First-principles data

- cubic boron monoarsenide in F-43m: PBE0 calculated bandgap energy 2.61 eV [expt.: band gap = 1.8 eV (approximate value)]
- tetragonal KNaTe in P4/nmm: HSE06@PBE calculated bandgap energy 2.80 eV
- Na3OCl in Pm-3m, +1.5% biaxial strain in the (001) plane, other dimensions held: DFT (LDA) calculated bandgap energy 1.95 eV
- geikielite (MgTiO3) in R-3: GW (G₀W₀@PBEsol) calculated bandgap energy 5.77 eV [expt.: band gap = 3.7 eV (geikielite)]
- cubic Li3P (trilithium phosphide) in Fm-3m: rSCAN calculated bandgap energy 1.89 eV
- rock-salt CsCl in Fm-3m: GW (G₀W₀@PBE) calculated bandgap energy 7.57 eV [expt.: CsCl (Pm-3m): band gap = 8.3 eV]
- Au2S in Pn-3m, at 1 GPa: HSE06+D3(BJ) calculated bandgap energy 2.88 eV
- rhombohedral AlH3 (aluminum trihydride) in R-3c: DFT (LDA) calculated bandgap energy 2.13 eV [expt.: optical gap = 3.72 eV (powder, UV-vis diffuse reflectance absorption edge)]
- TiIr3 in I4/mmm: DFT (PBEsol) calculated bandgap energy 0.00 eV
- rock-salt strontium monotelluride, at a pressure of 1 GPa: DFT (r2SCAN) calculated bandgap energy 2.11 eV [expt.: SrTe (Fm-3m) at ambient pressure: smallest direct gap = 3.6 eV (optical spectroscopy)]
- B1 magnesium monosulfide, ε_biax = +2% in the (001) plane: HSE06@PBE calculated bandgap energy 3.69 eV
- cubic HfPtSi in F-43m, keeping the HfNiSi lattice: DFT (LDA) calculated bandgap energy 1.73 eV